Simulation summary

compound & symmetry & case & method & result & observed \\
\hline
Cd3SnSe5 & P1, #1 & start: r²SCAN & GW (G₀W₀@r2SCAN) & calculated band gap E_g 1.8 eV & - \\
KSn2I5 & I4/mcm, #140 & - & r2SCAN+rVV10 & electron density-of-states effective mass 0.85 m₀; effective electron mass m_n* in the direction of lowest mass 0.21 m₀; energy of the next band above the CBM at the same k-point, relative to the CBM 0.64 eV; density of states effective mass of holes m_dh 4.73 m₀; minimum eigenvalue of the hole effective-mass tensor 1.41 m₀; largest principal effective mass of holes 2.50 m₀ & - \\
Ba2AgPI2 & P63/mmc, #194 & - & an independent-particle absorption spectrum (r2SCAN+rVV10, shifted to HSE06's gap) & refractive-index anisotropy at 589 nm 0.408; index of refraction n for 589 nm light 2.69; calculated absorption onset offset E_onset − E_g 0.00 eV & - \\
Ta3WBC3 & Cmcm, #63 & - & r2SCAN+rVV10 & total magnetic moment per atom 0.0 μB/atom & - \\
In2S3 (indium sulfide) & Ia-3, #206 & - & r2SCAN, of the electrons alone, at long wavelengths & Δn 0.000; index of refraction 2.685 & In2S3 (γ, P-3m1): refractive index 3.06 (300 K, As-doped) \\
Li2NiAsH & R3m, #160 & - & DFT (r2SCAN) & ΔE_f -0.4 eV/atom & - \\
6H-lead iodide & - & - & vdW-DF3-opt2 & ΔE_f -0.6 eV/atom & PbI2 (P-3m1): formation enthalpy -42 kcal/mol, or -0.607 eV/atom (298 K) \\
MgAsH & Ama2, #40 & - & DFT (r2SCAN) & ΔE_f -0.4 eV/atom & - \\
CsRb2SbO3 & P213, #198 & - & DFT (r2SCAN) & total magnetic moment per atom 0.0 μB/atom & - \\
Cs2TiH6 & R32, #155 & - & DFT (r2SCAN) & ΔE_f -0.2 eV/atom & - \\
K4CaBi2 & R-3m, #166 & - & hybrid DFT (HSE06) & calculated band gap E_g 0.4 eV & - \\
NaCuO & Cmcm & - & rev-vdW-DF2 & ρ 3.36 g cm⁻³; ΔE vs. competing phases 60 meV/atom & - \\
CsWO3F & Pmn21, #31 & - & DFT (r2SCAN) & ρ 6.34 g cm⁻³; atomisation energy per atom 5.60 eV/atom & - \\
MoRuGe & Pnma, #62 & - & DFT (r2SCAN) & average volume per atom 15 Å³ per atom & - \\
BaIn2Te4 & Cccm, #66 & - & G₀W₀@r2SCAN (with r2SCAN's spin-orbit coupling added) & calculated minimum direct band gap (G0W0+SOC) 2.12 eV; calculated energy difference between the lowest direct and fundamental quasiparticle gaps (G₀W₀ including spin–orbit coupling) 0.35 eV & - \\
SrNb2O6 (strontium metaniobate) & C2/m, #12 & - & DFT (r2SCAN) & calculated band gap E_g 4.1 eV & SrNb2O6 (P21/c): band gap 4.18 eV (powder, UV-vis diffuse reflectance absorption edge) \\
hexagonal strontium aluminate & P63, #173 & - & r2SCAN, static, by perturbation theory & static SHG coefficient d for parallel polarizations in the optimal direction 0.13 pm/V; d_powder(ω = 0) 0.05 pm/V & - \\
NiPdZn2 & P4/mmm, #123 & - & DFT (r2SCAN) & ΔE_f -0.4 eV/atom & - \\
BaAu2Si2 & I4/mmm, #139 & - & DFT (r2SCAN) & ρ 9.14 g cm⁻³; ΔE vs. competing phases 59 meV/atom; atomisation energy per atom 4.10 eV/atom; DOS(E_F) 0.36 per eV per atom & - \\
RhTeCl & C2/m, #12 & - & r2SCAN+rVV10 & calculated band gap E_g 1.0 eV & band gap 0.7 eV (295 K, transmission EELS excitation onset) \\
Zr2Cd & I4/mmm, #139 & - & DFT (PBEsol) & room-temperature resistivity 28 μΩ-cm & - \\
RbSCN (rubidium thiocyanate) & Cm, #8 & - & r2SCAN+rVV10 & calculated band gap E_g 4.6 eV & - \\
Na2Si4O9 (sodium tetrasilicate) & P-1, #2 & - & r2SCAN+rVV10 & ρ 2.46 g cm⁻³; atomisation energy per atom 5.98 eV/atom & Na2Si4O9 (ertixiite, cubic): density 2.35 g/cm³ \\
LuTeCl & Pmmn & - & r2SCAN+D4 with independent particles and HSE06's gap & polarization anisotropy of the absorption onset 0.52 eV & - \\